Simulation summary

When wurtzite BeTe [P63mc] (at 2 GPa) is calculated with HSE06, the mean atomic volume is 21.6 A^3/atom. In the lab, unstrained Zr2Si (I4/mcm) shows a volume of 19.39 Å³/atom (diffraction). When Zr2Si [No. 140] (-1.6% biaxial strain in the (001) plane) is calculated with PET-OMat-S (machine-learned potential), the mean atomic volume is 19.1 A^3/atom. We ran r2SCAN on ordered AlSb0.75As0.25 [No. 166] (at 4.5 GPa) and found that its DOS near EF (about ±0.2 eV) is 0.370 states/eV per atom. We ran HLE17 on CsAuZnSe2 [No. 67] and found that its harmonic mean of the directional hole effective masses is 0.921 m_e. We ran PBEsol on Fe5Sn [No. 164] and found that its mean atomic volume is 12.4 A^3/atom. When CaZn3S2Se2 [No. 160] is calculated with DD-r²SCANH, the calculated direct gap Eg,dir is 2.825 eV. We ran mBJ on ordered Mg0.8Zn0.2Se [No. 160] (+3% uniaxial strain along [1-100], other dimensions held) and found that its calculated direct gap Eg,dir is 3.079 eV. When In2Ga3As4Bi [I-4m2] is calculated with optB88-vdW (remark: doubtful: it includes the strain energy of another functional's geometry), the formation energy is -0.16 eV atom⁻¹. When TlKF2 [R-3m] is calculated with r2SCAN, the effective mass of electrons is 0.63 m_e. When ordered CaSi0.5Ge0.5O3 [No. 26] is calculated with PBEsol, the static εr is 15.8. We ran MACE-MPA-0 (machine-learned potential) on TiGeSi2O8 [Immm] (+0.8% biaxial strain in the (001) plane) and found that its mean atomic volume is 9.2 A^3/atom. We ran r2SCAN on ordered Ba0.25Sr0.5Ca0.25Se [No. 65] (-0.75% biaxial strain in the (010) plane) and found that its strain-induced change in total energy is 1.249 meV per atom and its average in-plane stress (tensile positive) is -0.878 GPa. When ordered InTe0.25Se0.5S0.25 [No. 8] is calculated with PET-MAD-S 1.6+D3(BJ) (machine-learned potential), the B0 is 28 GPa. When Pd3In2Ge [P6/mmm] is calculated with HSE06, the calculated energy gap is 0.00 eV. When RbGaBrCl2 [No. 1] is calculated with r²SCAN+D3(BJ)-ATM, the effective mass of electrons is 0.91 m_e. As measured, SnS2 (P-3m1) has a thermal conductivity of 3.45 W/(m K) (nanostructure, 16 nm, in the basal plane, 295 K, microfabricated thermoelectric measurement platform). We ran rev-vdW-DF2 on berndtite (SnS2) [No. 164] (at 3 GPa) (remark: doubtful: two programs disagree under rev-vdW-DF2) and found that its lattice contribution to the c-axis thermal conductivity at 300 K is 3.860 W m-1 K-1. When ordered Cs0.5Rb1.5Se [No. 115] is calculated with HSE06 (remark: doubtful: it includes the strain energy of another functional's geometry), the formation energy is -1.16 eV atom⁻¹. We ran PET-OMAD-S (machine-learned potential) on ordered In0.5Al0.25Ga0.25P0.5Sb0.5 [No. 8] and found that its B0 is 56 GPa. When NiPd4Al5 [No. 123] (on the lattice of NiCu4Al5) is calculated with LDA (VWN), the calculated energy gap is 0.00 eV. When TiSiO4 [No. 216] (+3% biaxial strain in the (001) plane) is calculated with PBEsol, the strain-induced change in total energy is 9.511 meV per atom and the average in-plane stress (tensile positive) is 2.545 GPa. We ran HSE06 on Ti2RuZn [No. 123] (-2% uniaxial strain along [001]) (remark: without LO-TO splitting) and found that its top zone-centre optical mode is 325 cm^-1. When FeIrRh3 [No. 8] is calculated with LDA (remark: not the ground state), the DOS near EF (about ±0.4 eV) is 1.287 states/eV per atom, the spin polarization near the Fermi level is 2.65 % and the largest on-site spin moment is 2.481 Bohr magnetons. We ran PBEsol on Zn2SbN3 [No. 36] (on the lattice of Zn2PN3) (remark: without LO-TO splitting) and found that its top zone-centre optical mode is 849 cm^-1. In experiments on unstrained GaP (phase not stated), the band gap is 2.25 eV (300 K, thermal band gap). We ran PBEsol on GaP [No. 225] (on the lattice of InP) and found that its calculated energy gap is 0.00 eV. When LiScRhP [F-43m] is calculated with MS2, the mean atomic volume is 13.9 A^3/atom. When MgLaCu [No. 129] is calculated with r²SCAN+SOC, the mean atomic volume is 23.8 A^3/atom. When SrMgSn3 [No. 119] is calculated with PBEsol, the single-crystal elastic constant C33 is 68.66 GPa, the single-crystal elastic constant C44 is 5.18 GPa, the ν_VRH is 0.413, the longitudinal sound velocity vl (polycrystalline) is 3.056 km s⁻¹, the S-wave velocity of the polycrystalline material is 1.174 km s⁻¹ and the θD^el is 129.2 K. When AlBN2 [No. 156] (at 2 GPa) is calculated with r2SCAN, the volume strain εV is -0.759 %. We ran GW (G₀W₀@r²SCAN) on Na3In2GaO6 [P-31m] (+1% uniaxial strain along [0001]) and found that its calculated energy gap is 4.04 eV. We ran PBEsol on Ca2ReNi2 [No. 12] and found that its mean bond length between the Re site and its 4 nearest neighbours is 2.393 angstrom. When BaZnGa [No. 12] is calculated with PBEsol, the electrical resistivity at 300 K is 88.7 μΩ-cm. When GaAl2P3 [I-4m2] (+2% biaxial strain in the (001) plane) is calculated with HSE06, the calculated energy gap is 2.09 eV.